We ran HSE06 on a neutral Mg vacancy (V(Mg)) (site 3 of 3) in CaMg₅Se₆ [C2/m] (36-atom cell) and found that its calculated largest spacing between adjacent energy levels near the Fermi level is 3.042 eV, its calculated HOMO-LUMO gap is 0.000 eV, its M_tot per cell is 0.000 Bohr magnetons and its highest spin magnetic moment among all atomic sites is 0.000 Bohr magnetons.

When Sb substituting for Hf in Ba4HfO6 [R-3c] (1 in 4) is calculated with LDA, the calculated largest spacing between adjacent energy levels near the Fermi level is 1.916 eV and the calculated HOMO-LUMO gap is 0.018 eV.

In the lab, undoped Hg3AsS4Br (P63mc) shows a band gap of 2.43 eV (optical absorption). When a Bi substitutional on Hg (Bi(Hg)) in Hg₃AsS₄Br [P6₃mc] (1 in 12) is calculated with HSE06, the calculated largest spacing between adjacent energy levels near the Fermi level is 1.946 eV and the calculated HOMO-LUMO gap is 0.000 eV.

We ran HSE06 on a neutral S vacancy (V(S)) (site 1 of 2) in RbKSc₂S₄ [P6̄m2] (32-atom cell) and found that its calculated largest spacing between adjacent energy levels near the Fermi level is 2.273 eV, its M_tot per cell is 0.000 Bohr magnetons and its highest spin magnetic moment among all atomic sites is 0.000 Bohr magnetons.

We ran EV93 on the neutral Cu interstitial (Cuᵢ) in HgNO₃I [Pnma] (48-atom cell) and found that its calculated largest spacing between adjacent energy levels near the Fermi level is 0.783 eV and its calculated HOMO-LUMO gap is 0.323 eV.

We ran vdW-DF3-opt1 on GeBi₄STe₆ [P3̄m1] and found that its calculated largest spacing between adjacent energy levels near the Fermi level is 0.428 eV and its calculated HOMO-LUMO gap is 0.428 eV.

When a Pb substitutional on Ge (Pb(Ge)) in Ag₂GeSeTe₂ [Cm] (1 in 6) is calculated with r2SCAN0, the calculated largest spacing between adjacent energy levels near the Fermi level is 1.258 eV and the calculated HOMO-LUMO gap is 1.258 eV.

We ran DD-RSH-CAM on a Cd substitutional on Zn (Cd(Zn)) (site 1 of 4) in Zn₆SeTe₅ [Pmm2] (1 in 12) and found that its calculated largest spacing between adjacent energy levels near the Fermi level is 2.249 eV and its calculated HOMO-LUMO gap is 2.249 eV.

We ran PBE0 on a neutral O vacancy (Vac(O)) (next to 1 Sb and 2 V) in SbVO₄ [I4₁md] (24-atom cell) and found that its calculated largest spacing between adjacent energy levels near the Fermi level is 2.729 eV, its calculated HOMO-LUMO gap is 2.729 eV, its M_tot per cell is 8 Bohr magnetons and its highest spin magnetic moment among all atomic sites is 1.646 Bohr magnetons.

When Ca₂GeS₄ [Ama2] is calculated with HSE06, the calculated largest spacing between adjacent energy levels near the Fermi level is 3.649 eV and the calculated HOMO-LUMO gap is 3.649 eV.

When CsB₂TaO₆ [Pmn2₁] is calculated with PBEsol0, the calculated largest spacing between adjacent energy levels near the Fermi level is 5.650 eV and the calculated HOMO-LUMO gap is 5.650 eV.

We ran evGW0@PBEsol on CaBi2O4 [C2/m] and found that its calculated largest spacing between adjacent energy levels near the Fermi level is 2.878 eV and its calculated HOMO-LUMO gap is 2.878 eV.

When an O substitutional on Cl (O(Cl)) in Cs₃Cl₂Br [P3̄m1] (1 in 8) is calculated with HSE06 (remark: doubtful), the calculated largest spacing between adjacent energy levels near the Fermi level is 3.570 eV.

When a neutral Zn-on-Ti antisite (Zn(Ti)) in zinc titanium nitride [I4̄2d] (40-atom cell) is calculated with RS-DDH, the calculated largest spacing between adjacent energy levels near the Fermi level is 2.257 eV, the calculated HOMO-LUMO gap is 0.112 eV, the M_tot per cell is 2 Bohr magnetons and the highest spin magnetic moment among all atomic sites is 0.274 Bohr magnetons.

We ran PBEsol on Ni substituting for Pt in pyrite-type PtP2 [Pa-3] (1 in 8) and found that its calculated largest spacing between adjacent energy levels near the Fermi level is 0.474 eV and its calculated HOMO-LUMO gap is 0.474 eV.

When a neutral Br-on-Cl antisite (Br(Cl)) in SrClBr [P4/nmm] (24-atom cell) is calculated with PBEsol+D3(BJ), the calculated largest spacing between adjacent energy levels near the Fermi level is 4.128 eV and the calculated HOMO-LUMO gap is 4.128 eV.